{"formula": "tetragonal rubidium magnesium arsenide (RbMgAs)", "sg": "P4/nmm", "xc": "PET-OMat-S (machine-learned potential)", "cell volume per atom [Å^3/atom]": 29.6}
{"formula": "Mg2SeBr2", "sg": "C2/m", "xc": "r2SCAN+D3(BJ)", "cell volume per atom [Å^3/atom]": 24.0}
{"formula": "monoclinic Ge3 Nb2 Si3 Ti1", "sg": "C2", "xc": "HSE06 hybrid DFT", "cell volume per atom [Å^3/atom]": 15.0}
{"formula": "tetragonal rubidium strontium chloride (RbSrCl3)", "sg": "P4/mbm", "xc": "DFT (PBEsol)", "cell volume per atom [Å^3/atom]": 32.8}
{"formula": "monoclinic As1 Bi5 Sb2 Se4 Te8", "sg": "Pm", "xc": "HSE06+D3", "cell volume per atom [Å^3/atom]": 31.4}
{"formula": "Au3O2", "sg": "R-3m", "xc": "AM05", "cell volume per atom [Å^3/atom]": 15.8}
{"formula": "Pd3Se4", "sg": "C2/m", "xc": "HSE06 hybrid DFT", "cell volume per atom [Å^3/atom]": 19.5}
{"formula": "hexagonal calcium selenide (CaSe)", "sg": "P63/mmc", "xc": "MS1", "cell volume per atom [Å^3/atom]": 32.9}
{"formula": "Pd3Cd", "sg": "Pm-3m", "xc": "r2SCAN meta-GGA", "cell volume per atom [Å^3/atom]": 16.0}
{"formula": "tetragonal Zr-Bi compound ZrBi", "sg": "P4/nmm", "xc": "DFT (PBEsol)", "cell volume per atom [Å^3/atom]": 24.5, "lab value": "ZrBi (Cmcm): volume 24.80 Å³/atom (293 K, diffraction)"}
{"formula": "tetragonal Hf-Ni-Ga-Bi compound Hf2Ni2GaBi", "sg": "I-42d", "xc": "DFT (PBEsol)", "cell volume per atom [Å^3/atom]": 17.9}
{"formula": "monoclinic lanthanum aluminum tantalum oxide (LaAlTa2O8)", "sg": "P2", "xc": "DFT (PBEsol)", "cell volume per atom [Å^3/atom]": 12.0}
{"formula": "Ca3Zn3Cd", "sg": "Imm2", "xc": "optB88-vdW", "cell volume per atom [Å^3/atom]": 24.7}
{"formula": "Ba4CuAu3As4", "sg": "Imm2", "xc": "MACE-MPA-0 (machine-learned potential)", "cell volume per atom [Å^3/atom]": 27.6}
{"formula": "monoclinic scandium telluride (Sc2Te3)", "sg": "P21/m", "xc": "SevenNet-l3i5 (machine-learned potential)", "cell volume per atom [Å^3/atom]": 30.5, "lab value": "Sc2Te3 (Fddd): volume 29.41 Å³/atom (298 K, diffraction)"}
{"formula": "monoclinic barium silver fluoride (BaAgF6)", "sg": "C2/m", "xc": "r2SCAN+D3(BJ)", "cell volume per atom [Å^3/atom]": 14.7}
{"formula": "Au4In4Sn3Bi", "sg": "Pm", "xc": "DFT (PBEsol)", "cell volume per atom [Å^3/atom]": 24.5}
{"formula": "tetragonal calcium zinc copper germanide (Ca2Zn11CuGe4)", "sg": "I4/mmm", "xc": "PET-OMat-S (machine-learned potential)", "cell volume per atom [Å^3/atom]": 17.3}
{"formula": "monoclinic C2 N2 Ti3 V1", "sg": "C2/m", "xc": "r2SCAN+D3(BJ)", "cell volume per atom [Å^3/atom]": 9.4}
{"formula": "BaCuZn2", "sg": "R-3m", "xc": "WC", "cell volume per atom [Å^3/atom]": 22.6}
{"formula": "orthorhombic C3 Ge1 Sn1", "sg": "Imm2", "xc": "r2SCAN meta-GGA", "cell volume per atom [Å^3/atom]": 12.4}
{"formula": "KOsF6", "sg": "R-3m", "xc": "SevenNet-0 (machine-learned potential)", "cell volume per atom [Å^3/atom]": 16.3, "lab value": "KOsF6 (R-3): volume 15.14 Å³/atom (diffraction)"}
{"formula": "Y4Ir2Pd", "sg": "C2/m", "xc": "HSE06 hybrid DFT", "cell volume per atom [Å^3/atom]": 22.8}
{"formula": "orthorhombic Mg-Hf-Zn-Cd compound Mg2Hf2Zn3Cd", "sg": "Fmmm", "xc": "GAM", "cell volume per atom [Å^3/atom]": 19.1}